Simulation summary

Task: estimate the MS-PBEl result for Ga3PAsSb (Imm2).
Answer: atomic volume 24.3 Å3/atom

Q: What does AM05 give for GeSi (P2_1, No. 4) (-3% uniaxial strain along [100]) (remark: doubtful)?
A: The ε_∞ (isotropic average) is 26.96 and the directionally averaged long-wavelength refractive index is 5.192.

Q: What does OFR2 give for Sr4IrRu (P4/mmm)?
A: The atomic volume is 30.8 Å3/atom.

Q: What does r2SCAN+rVV10 give for CFe2 (I4/mcm, No. 140)?
A: The N(E) within ~0.2 eV of E_F is 0.677 states/eV per atom, the degree of spin polarisation around E_F is -15.51 % and the maximum site-projected spin moment is 2.325 Bohr magnetons.

Q: What does PET-OMAD-S (machine-learned potential) give for C4GeSn5 (Cm, No. 8)?
A: The minimum optical phonon frequency ω_min at the Γ point (imaginary modes negative) is 68.72 cm-1.

Task: estimate the GGA-PBEsol result for CZr2 (P-3m1, No. 164).
Answer: phonon-limited basal-plane resistivity at 300 K 20.35 uOhm cm, e-ph resistivity at 300 K (I ∥ c) 45.47 uOhm cm, λ 0.231 and electron mean free path at 300 K 7.538 nm

Task: estimate the AM05 result for Zr2CoRh (P4/mmm).
Answer: N(E) within ~0.2 eV of E_F 1.042 states/eV per atom, ⟨v_F⟩ 3.974 10⁵ m/s and maximum site-projected spin moment 0.000 Bohr magnetons

Task: estimate the r2SCAN+rVV10 result for Hg2O2PbS2Sr (P3m1, No. 156).
Answer: atomic volume 21.6 Å3/atom

Task: estimate the r²SCAN result for Al3TaTi2 (Pmmm, No. 47).
Answer: heat of formation -0.41 eV atom⁻¹

Task: estimate the r²SCAN result for AlCuNi (Cmcm, No. 63).
Answer: heat of formation -0.42 eV atom⁻¹

Q: What does r2SCAN+rVV10 give for IrCu3Al2 (Cmmm)?
A: The atomic volume is 12.8 Å3/atom.

Task: estimate the HSE result for stannite-type Cu2MnS4Sn.
Answer: maximum site-projected spin moment 4.465 Bohr magnetons
Experimentally, it has an ordered moment of 4.28 μB (single crystal, for Mn, 2 K, single-crystal neutron diffraction).